| compound | space group | system | experimental value | theory | result |
|---|---|---|---|---|---|
| AuZrCaLi | F-43m, no. 216 | - | - | PET-MAD-S 1.6 (machine-learned potential) | K0 65 GPa |
| delafossite AgAlO2 | R-3m | -0.75% uniaxial strain along [1-100] | unstrained AgAlO2 (R-3m): optical gap = 3.6 eV (powder, diffuse reflectance) | hybrid DFT (HSE06) | calculated energy band gap 2.75 eV |